Measurements on NaBO2 (R-3c) find a formation enthalpy of -975.7 kJ/mol (298 K).
Q: What does r2SCAN give for sodium metaborate [R-3c, #167]?
A: The E_f is -2.44 eV/atom.

Q: What does r2SCAN give for InZr6Sc2 [P-6m2, #187]?
A: The net magnetic moment μ is 0.00 Bohr magnetons per atom.

Q: What does r2SCAN give for HfTlF5 [Amm2, #38]?
A: The theoretical band gap E_g is 3.32 eV.

Q: What does PBE give for InSc2Ce [P4/mmm, #123]?
A: The E_f is -0.21 eV/atom.

Task: estimate the r2SCAN result for K2CsP [Fm-3m, #225].
Answer: net magnetic moment μ 0.00 Bohr magnetons per atom

Q: What does r2SCAN+rVV10 give for ordered Cs0.2Rb0.8F [P4/m, #83]?
A: The E_f is -2.87 eV/atom.

Q: What does r2SCAN give for ordered SnAs0.5P0.5 [P4/mmm, #123] (without spin polarization)?
A: The E_f is -0.01 eV/atom.

Task: estimate the an optimally tuned hybrid with spin-orbit coupling result for Rb3YBr6 [R3].
Answer: theoretical band gap E_g 7.78 eV

Q: What does r2SCAN+U give for Cr3Cs4Cl12 [Cm, #8]?
A: The cell volume per atom is 28.5 Å³ per atom.

Task: estimate the PBE result for Au9Mg3Gd4 [Pm-3m, #221].
Answer: E_f -0.73 eV/atom

Task: estimate the r2SCAN+rVV10 result for Tl4TeO5 [P41].
Answer: cell volume per atom 18.1 Å³ per atom

Task: estimate the r2SCAN result for PtV3 [Pm-3m, #221] (without spin polarization).
Answer: crystal density 10.46 g cm⁻³, cohesive energy 5.19 eV/atom and DOS at E_F 1.622 per eV per atom

Q: What does r2SCAN give for Tc4TaP2 [P42/mnm, #136]?
A: The cell volume per atom is 14.3 Å³ per atom.

Task: estimate the r2SCAN result for MgPdCu [Pnma].
Answer: cell volume per atom 14.5 Å³ per atom

Task: estimate the r2SCAN+rVV10 result for OsTl2O2Cl4 [I4/mmm, #139].
Answer: modulus of elasticity in shear 10 GPa and Young's modulus E 27 GPa

Task: estimate the r2SCAN+rVV10 result for CeRb2I6 [P-3m1, #164].
Answer: E_f -1.49 eV/atom

Experiment gives CaNb2O6 (Pbcn) a formation enthalpy of -2664 kJ/mol (powder, 298.15 K).
Task: estimate the r2SCAN result for CaNb2O6 [Pmc21].
Answer: E_f -3.09 eV/atom

Task: estimate the HSE06 result for rubidium oxalate [Pbam, #55].
Answer: E_f -1.58 eV/atom

Experiment gives Pr2O2Te (I4/mmm) a volume of 21.16 Å³/atom (diffraction).
Q: What does r2SCAN+rVV10 give for Pr2O2Te [I4/mmm]?
A: The cell volume per atom is 21.6 Å³ per atom.

Q: What does r2SCAN give for HgPd2F6 [P21/m]?
A: The crystal density is 6.33 g cm⁻³, the signed distance to the hull of all other phases (positive above) is 45 meV atom⁻¹ and the cohesive energy is 2.98 eV/atom.

Q: What does r2SCAN+U, Reuss's bound at 300 K give for spinel MnLi2Cl4?
A: The r2SCAN+U Reuss bulk modulus B_R at 300 K is 29 GPa.

Task: estimate the r2SCAN result for Re2CeB6 [Immm, #71].
Answer: modulus of elasticity in shear 165 GPa and Young's modulus E 413 GPa

Measurements on MgNiFe4O8 (alloy, Fd-3m) find a saturation moment per atom of 0.2132 μB (nanostructure, 5 K, SQUID saturation magnetization).
Task: estimate the r2SCAN+U result for MgNiFe4O8 [C2/m].
Answer: maximum local magnetic moment 3.95 Bohr magnetons, magnetisation μ_0M 0.16 T and energetic preference for ferromagnetism over the lowest-lying alternative ordering -208 meV per magnetic atom

Task: estimate the HSE06 result for Cs2PoF6 [P31c].
Answer: cell volume per atom 22.9 Å³ per atom